DFT results

Within DFT (PBEsol), Sr2CdTeO6 (C2/m) is found to have a ρ of 6.229 g/cm3, a mean distance to the closest neighbouring atom of 2.073 Å, a length of lattice vector a of 9.918 Å, a unit cell dimension b of 5.728 Å, a lattice parameter c of 5.841 Å and a lattice parameter β (conventional cell) of 124.8 degrees. Within DFT (PBEsol), MgTe3 (P-42_1m) is found to have a ρ of 5.157 g/cm3, a mean distance to the closest neighbouring atom of 2.855 Å, a lattice parameter c of 4.341 Å and an average Mg-site bond length (14 nearest neighbors) of 3.943 Å. Within DFT (PBEsol), BaSrNb2O6 (P4/mmm) is found to have a ρ of 6.366 g/cm3, a length of lattice vector a of 4.044 Å and an average Nb-site bond length (6 nearest neighbors) of 2.022 Å. Within DFT (PBEsol), AgAlPdTi (F-43m) is found to have a ρ of 7.849 g/cm3, a mean distance to the closest neighbouring atom of 2.708 Å, a length of lattice vector a of 6.255 Å and an average Al-site bond length (8 nearest neighbors) of 2.708 Å. Within DFT (PBEsol), Co10MoNb (R-3) is found to have a ρ of 9.648 g/cm3, a mean distance to the closest neighbouring atom of 2.444 Å, a length of lattice vector a of 4.358 Å, a lattice parameter c of 24.43 Å and an average Co-site bond length (12 nearest neighbors) of 2.509 Å. HfO6SnSr2 (P4/mmm) was studied in DFT (PBE), where its ρ equals 6.725 g/cm3, its mean distance to the closest neighbouring atom equals 2.226 Å, its length of lattice vector a equals 4.135 Å, its lattice parameter c equals 8.211 Å and its average Sn-site bond length (6 nearest neighbors) equals 2.060 Å. Within PBE+D3(BJ), CdZnAsBr (R3m) is found to have a ρ of 4.847 g/cm3, a mean distance to the closest neighbouring atom of 2.505 Å, a length of lattice vector a of 4.415 Å, a lattice parameter c of 20.26 Å and an average Br-site bond length (3 nearest neighbors) of 2.773 Å. Within DFT (PBEsol), CuLa2PdSi4 (Amm2) is found to have a ρ of 6.183 g/cm3, a mean distance to the closest neighbouring atom of 2.596 Å, a length of lattice vector a of 6.498 Å, a unit cell dimension b of 4.008 Å, a lattice parameter c of 11.55 Å and an average Cu-site bond length (6 nearest neighbors) of 2.446 Å. Within DFT (PBE), lithium calcium aluminium fluoride (P312) is found to have a ρ of 2.866 g/cm3 and a mean distance to the closest neighbouring atom of 1.909 Å. When LiCaAlF6 (trigonal, P-31c) is measured, the density is 2.99 g/cm³ (300 K). ordered InSe0.5S0.5 (P3m1) was studied in PBE+D3(BJ), where its ρ equals 5.099 g/cm3, its mean distance to the closest neighbouring atom equals 2.598 Å, its length of lattice vector a equals 3.959 Å, its lattice parameter c equals 32.68 Å and its average In-site bond length (4 nearest neighbors) equals 2.647 Å. Within DFT (PBEsol), CoNi3 (P6_3/mmc) is found to have a ρ of 9.389 g/cm3, a mean distance to the closest neighbouring atom of 2.441 Å, a length of lattice vector a of 4.897 Å, a lattice parameter c of 4.002 Å and a minimum nearest-neighbour distance for Ni of 2.438 Å. BaO6PbZr2 (Pmm2) was studied in DFT (PBEsol), where its ρ equals 7.114 g/cm3, its mean distance to the closest neighbouring atom equals 2.179 Å, its length of lattice vector a equals 4.163 Å, its unit cell dimension b equals 8.319 Å, its lattice parameter c equals 4.199 Å and its average Pb-site bond length (12 nearest neighbors) equals 2.985 Å. Within DFT (LDA), Ba2Cl2Cu3O4 (I4/mmm) is found to have a ρ of 5.005 g/cm3, a mean distance to the closest neighbouring atom of 2.256 Å, a length of lattice vector a of 5.410 Å, a lattice parameter c of 13.61 Å and an average Ba-site bond length (4 nearest neighbors) of 2.736 Å. Measurements on it find a = 5.519, c = 13.834 Å (single crystal, single-crystal X-ray diffraction). AgGaSeTe (Cc) was studied in DFT (PBEsol), where its ρ equals 5.913 g/cm3, its mean distance to the closest neighbouring atom equals 2.528 Å, its length of lattice vector a equals 8.618 Å, its unit cell dimension b equals 8.619 Å, its lattice parameter c equals 7.149 Å and its lattice parameter β (conventional cell) equals 125.6 degrees. Within DFT (PBE), B2 cobalt monosilicide is found to have a ρ of 6.698 g/cm3, a mean distance to the closest neighbouring atom of 2.411 Å, a length of lattice vector a of 2.784 Å and an average Co-site bond length (8 nearest neighbors) of 2.411 Å. Experiment gives CoSi (FeSi type, P213) a density of 6.571 g/cm³ (X-ray). Mg4S2SeTe (Cm) was studied in DFT (r2SCAN), where its ρ equals 2.943 g/cm3, its mean distance to the closest neighbouring atom equals 2.512 Å, its length of lattice vector a equals 15.34 Å, its unit cell dimension b equals 4.217 Å, its lattice parameter c equals 7.258 Å and its lattice parameter β (conventional cell) equals 117.8 degrees.